DFT results

According to rev-vdW-DF2, with faces that a learned potential relaxed and DFT didn't, rhombohedral BaSrPt in No. 166 has a formation energy of a 5 nm particle, from slabs that a learned potential relaxed and DFT didn't of -0.513 eV per atom.
At the r2SCAN level, the hexagonal Ti₂Mo₂GaC₃ (101̄0) surface in No. 194 shows a work function of 4.10 eV.
According to r2SCAN, monoclinic TcSi₂₃O₄₈ in No. 5 (remark: the magnetic order is undecided) has a largest atomic moment of 1.50 μB, a magnetisation of 0.04 T and a lead of parallel spins over the best other order of 0.0 meV per magnetic atom.
According to r2SCAN, La2Si in I4/mcm has a density of 5.51 g/cm³, an energy above competing phases of 75 meV/atom, a cohesive energy of 4.70 eV/atom and a states at Fermi level of 0.47 per eV per atom.
According to HSE06, monoclinic SbO(PO₄) in No. 15 has a theoretical band gap of 4.90 eV.
At the r2SCAN level, tetragonal Li₂CuAl₄Si₂ in No. 139 shows a formation energy of -0.19 eV per atom.
At the r²SCAN+rVV10 level, HfNbS4 in P2/m shows a density of 5.32 g/cm³, an energy above competing phases of 64 meV/atom, a cohesive energy of 5.75 eV/atom and a states at Fermi level of 0.39 per eV per atom.
At the r²SCAN+rVV10 level, tetragonal Ti₂ReTl in No. 129 shows a volume of 18.2 Å³ per atom.
According to band alignment (HSE06, as a correction to r²SCAN), the monoclinic Ba₂SrIrO₆ (010) surface in No. 12 (remark: about 1.9 eV more on a face of like energy) has a barrier for electrons from InP by HSE06 of 0.40 eV.
According to r²SCAN+rVV10, monoclinic La₁₄Bi₄O₁₂S₁₅ in No. 12 has a magnetic moment of 0.00 μB per atom.
According to r²SCAN+rVV10, without spin-orbit coupling, averaged at 300 K, over all directions, monoclinic Na₃Pr₂YO₆ in No. 15 has a mean hole mass of 9.82 mₑ.
According to r²SCAN+rVV10, tetragonal NaMgSb in No. 129 has a bulk modulus of 30 GPa.
At the a learned potential, on slabs that it relaxed and DFT didn't level, Ga2WN4 in Fd-3m shows a mean surface energy of the equilibrium shape, from slabs that a learned potential relaxed and DFT didn't of 1.40 J/m², a share of the equilibrium shape on its main form of face, from slabs that a learned potential relaxed and DFT didn't of 68 %, a flatness of the equilibrium shape, from slabs that a learned potential relaxed and DFT didn't of 1, an elongation of the equilibrium shape, from slabs that a learned potential relaxed and DFT didn't of 1 and a sphericity of the equilibrium shape, from slabs that a learned potential relaxed and DFT didn't of 0.94.
At the r2SCAN level, Sr2Ni2GeP in Aem2 shows a magnetic moment of 0.00 μB per atom.
At the r²SCAN+rVV10 level, trigonal Hg₃Mo₈Se₁₆ in No. 164 shows a magnetic moment of 0.00 μB per atom.
According to HSE06, tetragonal Li₂AgSbS₄ in No. 121 has a theoretical band gap of 2.54 eV.
According to r2SCAN, hexagonal LuScAs₂ in No. 186 has a bulk modulus of 88 GPa.
At the r2SCAN level, monoclinic InGeSiSb in No. 9 shows a static permittivity that screens a point charge of 17.8.
At the r2SCAN level, trigonal Na₂LaAcO₂N₂H₂ in No. 164 shows a volume of 14.7 Å³ per atom.
According to r2SCAN, Ca8Mn15BeP16 in P3m1 has a volume of 19.3 Å³ per atom.
At the r2SCAN level, YMoN2 in Pnma shows a volume of 12.0 Å³ per atom.
According to r2SCAN, monoclinic NaSiBO₄ in No. 14 has a volume of 10.5 Å³ per atom. In experiments on it, the volume is 10.20 Å³/atom (diffraction).
At the r2SCAN level, cubic BeO in No. 223 shows a density of 2.49 g/cm³ and a cohesive energy of 6.18 eV/atom. In the lab, BeO (P63mc) shows a cohesive energy of 6.07 eV per atom (atomization enthalpy at 298 K, from measured heats, thermochemical cycle). In the lab, BeO (alpha, P63mc) shows a density of 3.03 g/cm³ (300 K).
At the r2SCAN level, Nd8PoO3(AsO4)7F in P1 (remark: 4f moments left out) shows a magnetic moment of 0.00 μB per atom.
According to r2SCAN, ScRu4P2 in P42/mnm has a magnetic moment of 0.00 μB per atom.
At the r²SCAN+U level, monoclinic MnTa₂(P₂O₇)₃ in No. 14 shows a density of 3.82 g/cm³ and an energy above competing phases of -21 meV/atom.
At the r²SCAN+rVV10 level, monoclinic PbSnP₄N₈ in No. 8 shows a density of 4.82 g/cm³, an energy above competing phases of -2 meV/atom and a cohesive energy of 4.74 eV/atom.
According to r2SCAN, cubic AcOsGe₃ in No. 223 has a volume of 20.4 Å³ per atom.
At the r2SCAN level, orthorhombic GdTiNbO₆ in No. 33 shows a theoretical band gap of 3.52 eV.
At the r²SCAN+rVV10 level, tetragonal CuSn₂As₃ in No. 119 shows a bulk modulus of 64 GPa.
At the r2SCAN level, the (110) surface of CaLaN3 in P4/nmm shows a surface energy of 0.53 J/m².
At the r2SCAN level, monoclinic Hf₂Ti₇VN₁₀ in No. 6 shows a density of 7.36 g/cm³, an energy above competing phases of 25 meV/atom, a cohesive energy of 6.76 eV/atom and a states at Fermi level of 0.32 per eV per atom.